First-principles data

Compound	Space group	System	Method	Remark	Result	measured
MgZnPI	P3m1	-0.8% biaxial strain in the (0001) plane	PET-OMat-S (machine-learned potential)	-	energy relative to the unstrained cell 1.121 meV/atom; mean in-plane stress, positive in tension -0.776 GPa	-
tetragonal MnFePd<sub>3</sub>Ni<sub>3</sub>	P-4m2	biaxially strained by -0.5% in the (001) plane	DFT-PBEsol	-	volume 12.5 Å³ per atom	-
rhombohedral In<sub>8</sub>PAs<sub>7</sub>	R3	+0.75% axial strain in the [1-100] direction	DFT-PBE	-	lattice constant a 10.69 Å; lattice constant c 13.04 Å; density 5.721 g/cm³; mean distance to the nearest neighbour 2.638 Å; shortest distance from As to its first shell of neighbours 2.649 Å; longest distance from As to its first shell of neighbours 2.744 Å	-
monoclinic PbCdTe<sub>2</sub>O<sub>6</sub>	Pm	-	DFT-PBEsol	-	mean distance from the Te site to its 3 nearest neighbours 1.917 Å	-
Hf3TiN2	Cc	-	DFT (LDA)	doubtful: it includes the strain energy of another functional's geometry	formation energy -1.47 eV per atom	-
HfZr2GeO8	Amm2	-	DFT-PBEsol	doubtful	hole mass (harmonic mean over directions) 1.570 m_e	-
orthorhombic AgZn<sub>2</sub>GaS<sub>4</sub>	Pmn2<sub>1</sub>	keeping the AgCd<sub>2</sub>GaS<sub>4</sub> lattice	DFT-PBEsol	-	mean distance to the nearest neighbour 2.411 Å; mean distance from the Zn site to its 4 nearest neighbours 2.431 Å	-
Se	Pm-3m	+2.4% biaxial strain in the (001) plane	DFT-PBE	-	density of states within about 0.2 eV of the Fermi level 0.535 states/eV per atom; mean in-plane stress, positive in tension 3.072 GPa	-
2H-SiC	P63mc	-	PET-OMat-S (machine-learned potential)	-	lowest optical phonon at the zone centre (negative if imaginary) 259.3 cm⁻¹	-
rhombohedral NiPt	R-3m	-	DFT (LDA)	-	density of states within about 0.2 eV of the Fermi level 1.625 states/eV per atom; mean Fermi velocity 3.196 10⁵ m/s; spin polarisation near the Fermi level -55.25 %; largest spin moment on one atom 0.705 μB	Ni0.5Pt0.5 (alloy, Fm-3m): ordered moment = 0.28 μB (for Ni, magnetic diffuse neutron scattering)
monoclinic GeSi<sub>3</sub>O<sub>8</sub>	C2	-	RPBE	-	calculated band gap 5.00 eV	-
tetragonal W<sub>3</sub>MoO<sub>12</sub>	P4	-1% axial strain in the [001] direction	DFT-PBE	-	volume 14.1 Å³ per atom	-